DFT results

B6Sb in #166 / r²SCAN+rVV10 / average volume per atom: 10.3 A^3/atom
ZnScN in #194 / DFT (r2SCAN) / average volume per atom: 13.5 A^3/atom
NbV2O6 in #12 / r²SCAN+U / formation enthalpy: -2.70 eV/atom
Rb6Ba2CaI12 (11-20) surface in #148 / DFT (r2SCAN) / ionisation energy: 5.58 eV
SrInO2(NO2) in #100 / DFT (r2SCAN) / density: 4.57 g cm⁻³ / ΔE vs. competing phases: 214 meV per atom / cohesive energy (E_coh): 4.44 eV/atom
Ta2S5 in #71 / r²SCAN+rVV10 / density: 5.79 g cm⁻³ / ΔE vs. competing phases: 237 meV per atom / cohesive energy (E_coh): 5.41 eV/atom / DOS at EF: 0.09 per eV per atom
cinnabar mercury telluride in #152 / r²SCAN+rVV10 / total magnetic moment per atom: 0.00 μ_B/atom
ordered CaSn0.5Si0.5Te3 in #55 / DFT (r2SCAN) / total magnetic moment per atom: 0.00 μ_B/atom
BiInS2 (101) surface in #11 / r²SCAN+rVV10 / work function φ: 4.79 eV
Tl2Bi2Te in R-3m / DFT (r2SCAN) / total magnetic moment per atom: 0.00 μ_B/atom
ZnGa2TiO6 in #33 / DFT (r2SCAN) / formation enthalpy: -2.35 eV/atom
Ca2VWO6 in P21/c / r²SCAN+U / total magnetic moment per atom: 0.00 μ_B/atom
triphosphorus pentanitride (10-1) surface in #14 / DFT (r2SCAN) / surface energy γ: 0.82 J/m2
niobium(III) oxide in #15 / r²SCAN+DMFT at 600 K, paramagnetic / m*/m_band (DMFT): 1.09 / DMFT electronic specific heat coefficient per formula unit: 2.5 mJ/(mol K²) / largest single-axis instantaneous local moment from dynamical mean-field theory: 1.49 μB / largest persistent on-site moment along one axis in the paramagnetic DMFT solution: 0.09 μB / PM-state E_gap (DMFT): 0.0 eV
beta-gallium selenide / r²SCAN+rVV10 / average volume per atom: 24.6 A^3/atom; vs experimental value: volume = 24.24 Å³/atom (diffraction)
TiSbCO5 in #12 / r²SCAN+U+rVV10 / average volume per atom: 13.0 A^3/atom
Ba2MoO4 in I4/mmm / DFT (r2SCAN) / bulk elastic modulus: 125 GPa
Cu2TiO3(SeO3) in P-1 / r²SCAN+rVV10 / computed band gap Eg: 1.22 eV
iron(II) sulfide in #189 / r²SCAN+rVV10 / highest magnetic moment on any atom: 3.15 μB / net magnetization: 0.00 T / lowest energy among non-FM spin configurations, referenced to FM: -191 meV per magnetic atom; vs experimental value: FeS (hexagonal): ordered moment = 4 μB (for Fe, neutron diffraction)
palladium monocarbide in #11 / r²SCAN+rVV10 / computed band gap Eg: 0.00 eV
In2SiO5 in #12 / DFT (r2SCAN) / computed smallest valence-to-conduction band separation at the same k-point: 2.82 eV
TaMo4C in P4mm / DFT (r2SCAN) / computed band gap Eg: 0.00 eV
Ti2Se5 in #11 / r²SCAN+rVV10 / average volume per atom: 22.1 A^3/atom
Ba6Bi2O11 in P1, (112) surface / DFT (r2SCAN) / surface energy γ: 0.66 J/m2
BaSiBi2 in P-1 / DFT (r2SCAN) / average volume per atom: 34.7 A^3/atom
BiOS in #11 / r²SCAN+rVV10 / formation enthalpy: -0.97 eV/atom
Sc2SnTe5 in #12 / r²SCAN+rVV10 / density: 5.62 g cm⁻³ / ΔE vs. competing phases: 79 meV per atom / cohesive energy (E_coh): 3.95 eV/atom / DOS at EF: 0.20 per eV per atom
Ca3SnO4 in #166 / DFT (r2SCAN) / density: 4.21 g cm⁻³ / ΔE vs. competing phases: 242 meV per atom / cohesive energy (E_coh): 5.17 eV/atom / DOS at EF: 0.00 per eV per atom
KAl3Si in #107 / DFT (r2SCAN) / density: 2.29 g cm⁻³ / ΔE vs. competing phases: 68 meV per atom / cohesive energy (E_coh): 3.28 eV/atom / DOS at EF: 0.22 per eV per atom
Mn2MoF7 (011) surface in #20 / DFT (r2SCAN) / surface energy γ: 0.67 J/m2
YAu3O3 in C2/m / DFT (r2SCAN) / average volume per atom: 15.2 A^3/atom
TiRu2O7 in C2221 / r²SCAN+rVV10 / highest magnetic moment on any atom: 1.08 μB / net magnetization: 0.00 T